Simulation summary

Calculations on the (112̄0) facet of ordered Sc₀.₇₅Al₀.₂₅N (space group R3̄m) (6.3 Å thick layer) with MACE-MPA-0 (machine-learned potential) yield a surface energy γ of 2.12 J/m2. With DFT-r2SCAN, we obtain for the (001) facet of SrHfO₃ (space group Pnma) (5.7 Å thick layer) an ionization potential (IP) of 5.46 eV. With DFT (LDA), we obtain for a neutral Oᵢ center in sphalerite (ZnS) (cell size N_atoms = 32) a calculated largest Eg near the Fermi energy of 2.136 eV and a calculated ε(lowest unoccupied) − ε(highest occupied) of 2.136 eV. As measured, undoped ZnS (β, F-43m) has a band gap of 3.66 eV. Calculations on TiSnS₄ (space group C2/m) with PBE+D3(BJ) yield a D(E) averaged from about 0.2 eV below to about 0.2 eV above EF of 0.165 states/eV per atom. Calculations on ordered Hf₀.₅Ti₀.₅O₂ (space group C2/m) with DFT-PBE yield a unit-cell parameter a of 12.73 Å, a b-axis length of 3.881 Å, a lattice parameter c of 6.848 Å, a mass density of 5.955 g cm⁻³, an average nearest-neighbor distance of 1.913 Å and an interaxial angle β in the conventional cell of 106.8 degrees. Experiment gives Hf0.5Ti0.5O2 (Pbcn) a density of 7.21 g/cm³. With PBE0@PBE, we obtain for Al₃GaP₃As (space group P1) a calculated Eg of 2.92 eV. Calculations on a neutral V_{O} center (6-fold site) in BaPbZr₂O₆ (space group Pmm2) (cell size N_atoms = 30) with DFT-PBEsol yield an average outward displacement of the defect's nearest neighbors of 0.114 Å and a maximum atomic displacement in the host lattice of 0.492 Å. With PW91, we obtain for the (101̄1) facet of CaZn₂As₂ (space group P3̄m1) (6.4 Å thick layer) a conduction band minimum below the vacuum level of 3.65 eV. With DFT-PBE, we obtain for NiSi₂ (space group Fm3̄m) a unit-cell parameter a of 5.451 Å, a mass density of 4.712 g cm⁻³, an average nearest-neighbor distance of 2.360 Å and a minimum nearest-neighbour distance of 2.360 Å. In the lab, it shows a = 5.416 Å (cubic) and a density of 4.83 g/cm³ (cubic, 298 K). Calculations on the (001) facet of AlCu (space group Pmmn) (5.2 Å thick layer) with DFT-PBE yield a surface energy γ of 1.19 J/m2. With r2SCAN+D4, we obtain for the (112̄0) facet of LiCl (space group P6₃mc) (5.9 Å thick layer) (remark: doubtful: it includes the strain energy of another functional's geometry) a surface energy γ of 0.29 J/m2. With optB88-vdW, we obtain for the (110) surface of CsSc3Au2Te6 (space group C2/m) (4.0 Å film) an ionization potential (IP) of 5.07 eV. With DFT-PBEsol, we obtain for ordered SnS₁.₂₅Te₀.₇₅ (space group Cm) a unit-cell parameter a of 13.25 Å, a b-axis length of 7.398 Å and a lattice parameter c of 7.774 Å. With HSE06+D3(BJ), we obtain for the (110) facet of 3C-SiC (space group F4̄3m) (H-terminated 12.3 Å slab) a calculated Eg of 2.74 eV. Experimentally, bulk SiC (cubic 3C zincblende, F-43m) has a band gap of 2.4 eV. With DFT-r2SCAN, we obtain for the (100) facet of ThOs₂Si₂ (space group I4/mmm) (4.2 Å thick layer) an average nearest-neighbor distance of 2.480 Å, a slab thickness between the outermost nuclei of 2.817 Å and a minimum nearest-neighbour distance of 2.337 Å. With PBE+rVV10L, we obtain for a C_{N} center in rock-salt TiN (space group Fm3̄m) (substituted fraction x = 1/16) a D(E) averaged from about 0.4 eV below to about 0.4 eV above EF of 0.407 states/eV per atom.